Computed values

Task: estimate the DFT (PBEsol) result for Pb<sub>5</sub>SSe<sub>2</sub>Te<sub>2</sub> [#44] (+1.5% uniaxial deformation along [010]).
Answer: volume per atom 30.3 Å^3/atom

Task: estimate the DFT (PBEsol) result for RuPd5 [C2/m].
Answer: density of states within about 0.2 eV of the Fermi energy 1.607 states/eV per atom

Q: What does HSE06 hybrid DFT give for As<sub>2</sub>KMg<sub>4</sub>P [#123] (at 3 GPa) (remark: doubtful)?
A: The average electron effective mass is 0.38 m0.

Task: estimate the PET-OMat-S (machine-learned potential) result for AlCoRuZr [#216] (remark: without LO-TO splitting).
Answer: highest phonon wavenumber at q = 0 (without LO–TO splitting) 285 cm^-1

Q: What does PET-OMAD-S (machine-learned potential) give for Mg<sub>2</sub>Si<sub>3</sub> [#58] (remark: without LO-TO splitting)?
A: The highest phonon wavenumber at q = 0 (without LO–TO splitting) is 410 cm^-1.

Q: What does r2SCAN meta-GGA give for MoNa<sub>3</sub>O<sub>4</sub> [#121]?
A: The volume per atom is 14.7 Å^3/atom.

Task: estimate the r2SCAN+D3(BJ) result for S<sub>3</sub>Se<sub>3</sub>TaV<sub>2</sub> [#8].
Answer: net magnetic moment μ 0.32 μB per atom

Q: What does SevenNet-l3i5 (machine-learned potential) give for As<sub>3</sub>Ir<sub>4</sub>Lu<sub>2</sub>Mn [#115] (remark: not the ground state; doubtful: it relaxed to a cell whose proportions differ from the given one's by over 8%)?
A: The single-crystal elastic constant C44 is 30.13 GPa, the Poisson's ratio (Hill) is 0.387, the polycrystalline longitudinal sound velocity is 3.872 km/s, the transverse sound velocity v<sub>t</sub> of the polycrystalline aggregate is 1.665 km/s and the Debye temperature Θ<sub>D</sub> from the average sound velocity is 215.8 K.

Q: What does r2SCAN meta-GGA give for Sb<sub>3</sub>Sn [#166]?
A: The formation enthalpy is 0.01 eV atom⁻¹.

Q: What does HSE06 hybrid DFT give for Cd<sub>2</sub>Pt<sub>2</sub>SeTe<sub>3</sub> [#139]?
A: The calculated electronic band gap is 0.00 eV.

Task: estimate the r2SCAN meta-GGA result for NiSi2 [Fm-3m] (-0.75% biaxial strain in the (001) plane).
Answer: volume per atom 13.0 Å^3/atom
Experimentally, unstrained NiSi2 (Fm-3m) has a volume of 13.17 Å³/atom (diffraction).

Q: What does BLYP give for YAgAl [C2/m] (remark: doubtful: it includes the strain energy of another functional's geometry)?
A: The formation enthalpy is -0.47 eV atom⁻¹.

Task: estimate the r2SCAN meta-GGA result for Ca4Zn2N2AsP [Pm].
Answer: reciprocal of the direction-averaged inverse hole effective mass 0.275 m0

Q: What does DFT (PBEsol) give for Mg2GdAu [I4/mmm]?
A: The volume per atom is 20.3 Å^3/atom.

Task: estimate the SevenNet-l3i5 (machine-learned potential) result for CoNi<sub>3</sub> [#59].
Answer: minimum optical phonon frequency ω<sub>min</sub> at the Γ point (imaginary modes negative) 142.8 cm^-1

Q: What does r2SCAN meta-GGA give for CoIr<sub>6</sub>Ru [#123] (at 2.5 GPa)?
A: The volume per atom is 13.6 Å^3/atom.